First-principles data

* Nb10CoRh (C2/m): hybrid DFT (HSE06) cell volume per atom 16.7 Å³/atom
* K2SiP2 (Ibam): DFT (PBEsol) cell volume per atom 26.6 Å³/atom
* Zr6MoW3 (Amm2): DFT (r2SCAN) cell volume per atom 19.8 Å³/atom
* CsLiZnF6 (P312): r2SCAN+D3(BJ)-ATM cell volume per atom 16.2 Å³/atom
* GeSi7 (P-4m2), +4.5% biaxial strain in the (001) plane: DFT (PBEsol) cell volume per atom 21.4 Å³/atom
* Sc3GeSe2 (Immm), under uniaxial strain of -3% in the [100] direction: MACE-MPA-0 (machine-learned potential) cell volume per atom 20.4 Å³/atom
* Sn2Si7C (R3m), (0001)-plane biaxial strain: +0.75%: DFT (r2SCAN) cell volume per atom 20.9 Å³/atom
* PtNiAl2 (Fm-3m): DFT (LDA) cell volume per atom 12.7 Å³/atom
* TiPtZn (P4mm): DFT (r2SCAN) cell volume per atom 14.9 Å³/atom
* nitrogen (C222_1), pressure: 3 GPa: DFT (LDA) cell volume per atom 13.0 Å³/atom
* SbO2F (Cc): rVV10 cell volume per atom 12.9 Å³/atom
* WRu2Ni (I4/mmm): PET-OMat-S (machine-learned potential) cell volume per atom 13.7 Å³/atom
* NiCo2Al3 (P4/mmm): WC cell volume per atom 11.5 Å³/atom
* Ta2MoCo (P4/mmm): PET-OMat-S (machine-learned potential) cell volume per atom 15.7 Å³/atom
* PdSbAs (Pmn2_1): optB88-vdW cell volume per atom 22.5 Å³/atom
* MgLiCuSnS4 (I-4): DFT (LDA) cell volume per atom 20.3 Å³/atom
* WTi2C3 (Cm): r2SCAN+SOC cell volume per atom 10.6 Å³/atom
* O3-NaScO2 (R-3m): DFT (LDA) cell volume per atom 11.1 Å³/atom; vs lab value: volume = 11.77 Å³/atom (diffraction)
* CrFe2Pd2 (Fmmm): DFT (r2SCAN) (remark: doubtful) cell volume per atom 13.7 Å³/atom
* TiGeSi (C2/c): DFT (PBEsol) cell volume per atom 14.6 Å³/atom
* Au5In (R32): hybrid DFT (HSE06) cell volume per atom 18.1 Å³/atom
* Ag3Tl2BiO6 (C2/m): DFT (r2SCAN) cell volume per atom 16.9 Å³/atom
* Ag2Cu (P4/mmm): DFT (r2SCAN) cell volume per atom 15.4 Å³/atom
* ZrRuCoGa (F-43m): WC cell volume per atom 14.3 Å³/atom
* chalcopyrite copper gallium diselenide (I-42d): CHGNet 0.3.0+D3(BJ) (machine-learned potential) cell volume per atom 21.6 Å³/atom; vs lab value: volume = 21.76 Å³/atom (293 K, diffraction)
* Mo2Si3C5 (R3m): PET-OMat-S (machine-learned potential) cell volume per atom 11.4 Å³/atom
* PtBr3I (C2/m): PET-OMAD-S+D3(BJ) (machine-learned potential) cell volume per atom 25.4 Å³/atom
* Ge3Si (P-4m2), pressure: 8 GPa: DFT (PBEsol) cell volume per atom 20.3 Å³/atom
* KAlBiH (P3m1): r2SCAN+D3(BJ) cell volume per atom 25.7 Å³/atom
* MnW3V8 (P-4m2): DFT (r2SCAN) cell volume per atom 14.0 Å³/atom
* MgYPdSi2 (F222): WC cell volume per atom 17.7 Å³/atom
* YFe2Ge2 (I4/mmm): DFT (r2SCAN) (remark: doubtful: it relaxed to a cell whose proportions differ from the given one's by over 8%) cell volume per atom 16.7 Å³/atom